First-principles data

[DFT (PBEsol)] Ti₃Fe₂Pt (P4/mmm): volume per atom = 13.3 Å3/atom
[r²SCAN+D3(BJ)] SrAg2Si2 (I4/mmm), +2% biaxial strain in the (001) plane: density of states within about 0.2 eV of the Fermi energy = 0.310 states/eV per atom
[DFT (PBEsol)] CoIn₂TiO₆ (R3), +2.25% biaxial (0001) strain at constant perpendicular cell length: highest spin moment of any atom = 2.538 μB, strain energy = 13.92 meV per atom, average in-plane stress (tensile positive) = 8.755 GPa
[r2SCAN meta-GGA] TiIn2AlO6 (R3), +2% biaxial strain in the (0001) plane: lattice parameter a = 5.359 Å, c-axis lattice parameter = 13.46 Å, D_calc = 5.957 g/cc, average nearest-neighbor distance = 1.997 Å, shortest bond length from In to its first coordination sphere = 2.147 Å, distance from indium to the furthest atom in its first coordination sphere = 2.328 Å
[HSE06 hybrid DFT] Co2MnAl4 (I4mm) (remark: not the ground state; doubtful): density of states within about 0.2 eV of the Fermi energy = 0.412 states/eV per atom
[r2SCAN meta-GGA] K2AgMnBr6 (C2/m), spins alternating (001) planes: magnetization M = 0.00 Bohr magnetons per atom
[PET-OMat-S+D3(BJ) (machine-learned potential)] Cd₅SnS₅Se (Cm): volume per atom = 25.9 Å3/atom
[r2SCAN meta-GGA] ZrNbSiGe (Pmmm), (100)-plane biaxial strain: -1%: lattice parameter a = 3.796 Å, length of lattice vector b = 3.785 Å, c-axis lattice parameter = 4.805 Å, D_calc = 6.850 g/cc, average nearest-neighbor distance = 2.681 Å, shortest bond length from Si to its first coordination sphere = 2.681 Å
[MS1] Al₅NAs₂Sb₂ (R3m), constrained to the Ga₅NAs₂Sb₂ lattice: density of states within about 0.2 eV of the Fermi energy = 0.093 states/eV per atom
[PBEsol+DMFT] V₂S₃Se (P3m1), constrained to the Cr₂S₃Se lattice: calculated band gap Eg = 0.00 eV
[r²SCAN+rVV10] ZrPtS3Se (Pm): D_calc = 5.928 g/cc, average nearest-neighbor distance = 2.446 Å, lattice parameter a = 5.915 Å, length of lattice vector b = 3.644 Å, c-axis lattice parameter = 6.009 Å, conventional unit-cell parameter β = 93.80 °
[r2SCAN meta-GGA] R-Nb2O5 (C2/m), +1.5% biaxial strain in the (100) plane: volume per atom = 14.3 Å3/atom; vs expt.: unstrained Nb2O5 (C2/m): volume 14.64 Å³/atom (diffraction)
[DFT-LDA] HfZr₂S₅Te (P1): calculated direct band gap = 1.032 eV
[WC] Ta5Cr2 (R-3m), -0.75% biaxial strain in the (0001) plane: density of states within about 0.2 eV of the Fermi energy = 1.085 states/eV per atom
[LAK] Cu₄Zn₂SiGeS₈ (Amm2): effective mass of electrons = 0.31 m_0
[PET-OMat-S (machine-learned potential)] VHg₅Ag₂ (I4/mmm): ΔEf = 0.22 eV per atom
[r2SCAN meta-GGA] Li4Sr4Bi3Sb (I4mm), +1.5% uniaxial strain along [100]: calculated band gap Eg = 1.05 eV
[BEEF-vdW] CoIn6 (P4/mmm), -1% uniaxial strain along [100]: density of states within about 0.2 eV of the Fermi energy = 0.642 states/eV per atom
[DFT-LDA] RbKCsP (P63mc): ΔEf = -0.33 eV per atom
[HSE06 hybrid DFT] Sr₃Fe₂O₄Cl₂ (I4/mmm): magnetization M = 0.73 Bohr magnetons per atom
[HSE06 hybrid DFT] Sr2Al2Se5 (Ima2): calculated direct band gap = 1.050 eV
[r²SCAN+D3(BJ)] C₁₀H₆S₂ (P1̄), 4 GPa: calculated band gap Eg = 2.14 eV
[PET-OMat-S (machine-learned potential)] Ca₂ScAuS₆ (Fm3̄m) (remark: without LO-TO splitting): maximum zone-center phonon frequency (no LO-TO splitting) = 408 cm-1
[DFT (PBEsol)] Sc₂MnGa (P4/mmm): bulk modulus = 88 GPa
[HSE06+D3(BJ)] Pd₃TaTeSe₇ (Pm), constrained to the Pt₃TaTeSe₇ lattice: calculated band gap Eg = 0.00 eV
[B1WC] Rb₂Na₂Au₂SbP (Pm): calculated band gap Eg = 1.09 eV
[DFT (PBEsol)] SrMgAl₄ (P6/mmm), constrained to the SrMgGa₄ lattice: density of states within about 0.2 eV of the Fermi energy = 0.406 states/eV per atom
[r2SCAN meta-GGA] TlKIn₂O₂ (Cm), 8 GPa: volume per atom = 18.6 Å3/atom
[HSE06 hybrid DFT] CaNi₂GeSi (P4/nmm), constrained to the CaPt₂GeSi lattice: calculated band gap Eg = 0.00 eV
[AM05] LaAlSe₂ (Cm), 6 GPa: volume per atom = 22.1 Å3/atom
[DFT (PBEsol)] ZnCdO₄ (P2₁/c): volume per atom = 11.0 Å3/atom
[PET-OMat-S (machine-learned potential)] UCu2P2O10 (C2/m): Voigt–Reuss–Hill shear modulus = 34.90 GPa, Hill-averaged Young's modulus = 92.83 GPa, Poisson's ratio (Hill) = 0.330, polycrystalline P-wave velocity = 5.360 km s⁻¹, aggregate shear-wave velocity VS = 2.700 km s⁻¹, Debye temperature from elastic constants = 377.8 K